Simulation summary

[GGA-PBEsol] LaO7Si2Y [C2, monoclinic]: mean distance d_avg of the 6 nearest atoms from the La site = 2.419 Å
[GGA-PBEsol] Mg2CdZnO4 [P4/mmm], -1.5% biaxial strain in the (001) plane: mean atomic volume = 10.5 Å^3/atom
[MACE-MPA-0 (machine-learned potential)] Co2FeMnNi4 [P-4m2, tetragonal]: mean atomic volume = 11.3 Å^3/atom
[GGA-PBEsol] GeO4Sn [Cmmm, orthorhombic] (remark: doubtful): low-frequency dielectric constant = 13.6
[rSCAN] BInSb2 [R3m, rhombohedral] (remark: doubtful: it includes the strain energy of another functional's geometry): enthalpy of formation = 0.37 eV atom⁻¹
[CHGNet 0.3.0 (machine-learned potential)] BaMgO3Sr [Imm2, orthorhombic]: mean atomic volume = 16.9 Å^3/atom
[GGA-PBE] Sm4Co3Hg8Ga8 [P4/mmm]: unit-cell edge length a = 6.279 Å, lattice parameter c = 12.11 Å
[r²SCAN] Ge3O8Sn5 [Imm2, orthorhombic], (001) in-plane biaxial strain of +2.25%, no out-of-plane cell relaxation: CBM effective mass = 0.28 m0
[GGA-PBEsol] Sn3SrNb2O9 [P-3m1]: mean atomic volume = 15.5 Å^3/atom
[HSE] BaMgO6TiZr [F-43m, cubic]: calculated smallest direct gap = 2.837 eV
[MACE-MPA-0 (machine-learned potential)] HfTaC2 [R-3m]: enthalpy of formation = -0.90 eV atom⁻¹
[r²SCAN] MoO12Re3 [P4/mmm, tetragonal]: ρ = 6.632 g/cm³, ⟨dNN⟩ = 1.866 Å, unit-cell edge length a = 5.312 Å, lattice parameter c = 7.511 Å, mean distance d_avg of the 5 nearest atoms from the Re site = 1.869 Å
[GGA-PBEsol] rock-salt AlSb [Fm-3m]: bulk modulus K = 69 GPa; vs measured: AlSb (sphalerite, F-43m): bulk modulus = 59.3 GPa (300 K, from elastic constants, ultrasonic wave propagation)
[GGA-PBE] AlInN2 [Pmc2_1, orthorhombic], biaxially strained by +2.4% in the (001) plane: strain-induced change in total energy = 14.12 meV/atom, mean in-plane normal stress in the tension-positive convention = 7.043 GPa
[GGA-PBE] rhombohedral BiFeO3, biaxially strained by +0.5% in the (0001) plane: unit-cell edge length a = 5.647 Å, lattice parameter c = 13.96 Å, ρ = 8.083 g/cm³, ⟨dNN⟩ = 2.027 Å, minimum first-shell distance around O = 1.958 Å, distance from O to its farthest first-shell neighbor = 2.502 Å; vs measured: unstrained BiFeO3 (rhombohedral R3c): density = 8.33 g/cm³ (powder, X-ray density, XRD Rietveld); unstrained BiFeO3 (rhombohedral, R3c): a = 5.578, c = 13.862 Å (powder, XRD Rietveld)
[HSEsol] cubic perovskite BaO3Zr, +1.6% [111] uniaxial strain: calculated energy gap = 4.58 eV; vs measured: unstrained BaO3Zr (perovskite, Pm-3m): band gap = 5.0 eV (powder, optical spectroscopy)
[PBE+U] CrMgO4Zn [P4_322, tetragonal]: unit-cell edge length a = 6.009 Å, lattice parameter c = 8.479 Å
[GGA-PBE] S [P3_121, trigonal] (remark: doubtful: it relaxed to a cell whose proportions differ from the given one's by over 8%): lowest optical-branch frequency at the BZ center (negative for an imaginary mode) = 53.89 cm⁻¹
[GGA-PBEsol] Ni5Pd [R32, rhombohedral], nonmagnetic calculation (remark: doubtful: it includes the strain energy of another functional's geometry): ΔE relative to the ferromagnetic (FM) start = 71.58 meV per Ni atom
[GGA-PBEsol] IrNi7Si8 [Cm, monoclinic], pressurized to 2 GPa: unit-cell edge length a = 10.33 Å, length of lattice vector b = 6.644 Å, lattice parameter c = 5.632 Å, ρ = 7.109 g/cm³, ⟨dNN⟩ = 2.280 Å, minimum first-shell distance around Si = 2.240 Å
[CHGNet 0.3.0 (machine-learned potential)] Ca3O4V [Pm-3m, cubic]: bulk modulus K = 121 GPa
[r²SCAN] CoRuSi6Ti [Imm2, orthorhombic]: N(E) within ~0.2 eV of EF = 0.207 states/eV per atom
[GGA-PBEsol] Mg2S4SeZn3 [R3m, rhombohedral], +3% [11-20] uniaxial strain: mh* (harmonic average over directions) = 0.609 m0
[PBE0@PBE] In3GaP4 [P-43m], -3% uniaxial strain along [111]: calculated energy gap = 2.21 eV; vs measured: In0.75Ga0.25P (P63mc): band gap = 1.6 eV (nanostructure, 10 K, photoluminescence assigned to band-to-band emission)
[GGA-PBEsol] NiSe, 2D form, strained +4% along both in-plane axes (remark: without LO-TO splitting): ω_max(Γ) = 256 cm⁻¹
[vdW-DF2] Cd4MgS6Zn [P3m1, trigonal], biaxially strained by -1.2% in the (10-10) plane: mh* (harmonic average over directions) = 0.483 m0
[GGA-PBEsol] In2O5Zn2, 2D form, with the lattice vectors of Cd2In2O5: ionisation energy = 7.58 eV
[r²SCAN] Al2Os [I4/mmm, tetragonal]: mean atomic volume = 13.8 Å^3/atom
[GGA-PBEsol] O8Si3Sn [Immm, orthorhombic]: CBM effective mass = 0.36 m0
[PET-OMAD-S (machine-learned potential)] Al3In2P3Sb2 [Cm, monoclinic]: Voigt–Reuss–Hill shear modulus = 30.12 GPa, Young's modulus E in the Hill approximation = 77.64 GPa, Poisson's ratio (Voigt–Reuss–Hill average) = 0.289, estimated Vickers hardness (empirical correlation) = 4.548 GPa, polycrystalline longitudinal elastic wave velocity vl = 4.916 km s⁻¹, aggregate shear-wave velocity VS = 2.678 km s⁻¹
[HSE06@PBE] MoSeTe, 2D form, strained +2% along both in-plane axes: calculated smallest direct gap = 1.652 eV
[PET-MAD-S 1.6 (machine-learned potential)] MoS6W [P4/mmm, tetragonal]: bulk modulus K = 110 GPa